First-principles data

Q: What does r2SCAN meta-GGA give for the (11-20) facet of CoPdNi3 (R3m, #160) (7.6 Å thick)?
A: The surface energy is 2.02 J m-2.

Q: What does optB88-vdW give for the neutral Ba(i) defect in NaBaHgBi (F-43m, #216) (supercell size: 32 atoms, reference: pure elements) (remark: doubtful: it includes the strain energy of another functional's geometry)?
A: The energy of formation is 1.09 eV.

Task: estimate the HISS result for the (001) facet of BaAgF5 (P-1, #2) (7.6 Å thick).
Answer: IP 10.73 eV

Task: estimate the DFT (PBEsol) result for ZrTiSiGe (Pm, #6).
Answer: formation enthalpy -0.83 eV per atom

Task: estimate the r2SCAN meta-GGA result for the Cr(Mo) defect in powellite (CaMoO4) (on 1 of 4 sublattice sites) (remark: doubtful).
Answer: substitution energy 2.18 eV

Q: What does PET-OMAD-S (machine-learned potential) give for the Cd(Ag) defect in AgSn5 (Fmmm, #69) (on 1 of 4 sublattice sites)?
A: The substitution energy is 0.21 eV.

Q: What does DFT (PBEsol) give for TmAu2 (I4/mmm, #139)?
A: The average volume per atom is 20.1 Å^3/atom.
In experiments on it, the volume is 19.69 Å³/atom (diffraction).

Task: estimate the BEEF-vdW result for the (110) facet of Fe8Ga (I4/mmm, #139) (11.9 Å thick).
Answer: E_vac − E_F 4.86 eV

Task: estimate the DFT (PBEsol) result for Lu3Ru2Al (P4/mmm, #123).
Answer: average volume per atom 19.0 Å^3/atom

Task: estimate the OFR2 result for the Sn(Ge) defect in GeSi4 (I41/amd, #141) (on 1 of 10 sublattice sites) (remark: doubtful: it includes the strain energy of another functional's geometry).
Answer: substitution energy 0.52 eV

Q: What does vdW-DF-cx give for the (11-20) surface of Co2NiCu3 (P3m1) (4.9 Å film)?
A: The calculated VBM–CBM gap is 0.00 eV.

Task: estimate the HSE06+D3 result for Cd2SnBr6 (C2/m, #12).
Answer: calculated VBM–CBM gap 3.11 eV

Q: What does DFT (PBEsol) give for the neutral V(O) defect (site 1 of 2) in RuAgBi2O6 (R3, #146) (cell size N_atoms = 30)?
A: The calculated energy gap between occupied and unoccupied states is 0.000 eV.

Q: What does DFT (PBEsol) give for Mo2RhPt (P4/mmm, #123)?
A: The electronic DOS in a window of about ±0.4 eV centered on the Fermi energy is 0.741 states/eV per atom.

Q: What does PET-OMat-S (machine-learned potential) give for the Fe(Zn) defect in ZnN6 (C2, #5) (on 1 of 4 sublattice sites)?
A: The substitution energy is 1.41 eV.

Q: What does r2SCAN+D3(BJ)-ATM give for the (100) facet of KAgSe (P4/nmm, #129) (4.4 Å thick)?
A: The IP is 2.63 eV.

Q: What does DFT (PBEsol) give for the P(N) defect in CuNO3 (R-3c, #167) (on 1 of 8 sublattice sites)?
A: The calculated energy gap between occupied and unoccupied states is 0.182 eV and the calculated largest energy gap near the Fermi level is 0.245 eV.

Task: estimate the N12 result for NbPt3 (Pmmn).
Answer: electronic DOS in a window of about ±0.4 eV centered on the Fermi energy 0.604 states/eV per atom

Task: estimate the N12 result for the Cd(In) defect (site 4 of 5) in In5AlAs3Sb3 (Pm, #6) (on 1 of 10 sublattice sites).
Answer: substitution energy 0.59 eV

Task: estimate the DFT (PBEsol) result for the (11-20) facet of Al3B2As5 (R3m, #160) (5.6 Å thick) (remark: doubtful: the cell isn't fully relaxed).
Answer: EA 4.33 eV

Q: What does r2SCAN meta-GGA give for the Al(In) defect in MgAg2InF7 weberite (on 1 of 4 sublattice sites)?
A: The substitution energy is -4.33 eV.

Q: What does r2SCAN meta-GGA give for the (010) facet of RuPSe (P21/c, #14) (8.9 Å thick) (remark: doubtful)?
A: The E_vac − E_F is 4.76 eV.

Q: What does HSE06 hybrid DFT give for PdCuSn2 (P-3m1)?
A: The calculated VBM–CBM gap is 0.00 eV.

Task: estimate the DFT (PBEsol) result for the Cu(Ni) defect in cubic GdNiSb (on 1 of 8 sublattice sites).
Answer: substitution energy 0.79 eV

Q: What does HISS give for the neutral V(Cs) defect in Cs2NaYCl6 (Fm-3m, #225) (cell size N_atoms = 30)?
A: The calculated largest energy gap near the Fermi level is 7.074 eV, the calculated energy gap between occupied and unoccupied states is 0.000 eV and the highest spin moment of any atom is 0.090 μB.

Task: estimate the r2SCAN meta-GGA result for the (100) facet of Ti2PtNi2 (P4/mbm, #127) (10.1 Å thick).
Answer: mean nearest-neighbor separation 2.449 Å, vertical distance between the film's topmost and bottommost nuclei 8.629 Å and minimum distance between any two atoms 2.359 Å

Task: estimate the PET-MAD-S 1.6 (machine-learned potential) result for Cu4Zn4Al (I4/mmm).
Answer: bulk modulus B_0 113 GPa

Q: What does r2SCAN meta-GGA give for the (100) facet of In4AlAs2Sb3 (Imm2, #44) (4.4 Å thick)?
A: The mean nearest-neighbor separation is 2.644 Å, the vertical distance between the film's topmost and bottommost nuclei is 3.247 Å and the minimum distance between any two atoms is 2.388 Å.

Task: estimate the revM11 result for Na substituting for Sc (site 3 of 3) in B-type Sc2O3 (1 in 12) (remark: doubtful: a hybrid seldom loses a moment, so this one has probably kept a false state from its start).
Answer: calculated largest energy gap near the Fermi level 7.351 eV, calculated energy gap between occupied and unoccupied states 7.351 eV, M_tot per cell 0.001 μB and highest spin moment of any atom 0.708 μB
Experiment gives undoped Sc2O3 (cubic, Ia-3) a band gap of 6.0 eV.

Task: estimate the HSE06 hybrid DFT result for the Se(Cl) defect in La2CN3Cl (Cmmm, #65) (on 1 of 4 sublattice sites) (remark: doubtful: a hybrid seldom loses a moment, so this one has probably kept a false state from its start).
Answer: calculated largest energy gap near the Fermi level 2.605 eV, calculated energy gap between occupied and unoccupied states 0.000 eV, M_tot per cell 0.000 μB and highest spin moment of any atom 0.000 μB

Q: What does HSE06+D3 give for a 2D sheet of TiS2 (P63mc, #186) (layer count 2) (remark: doubtful)?
A: The IP is 6.25 eV.

Task: estimate the DFT-LDA result for the Te(As) defect (site 1 of 6) in GaAlAs2 (P1, #1) (on 1 of 12 sublattice sites) (remark: doubtful: it includes the strain energy of another functional's geometry).
Answer: substitution energy 0.93 eV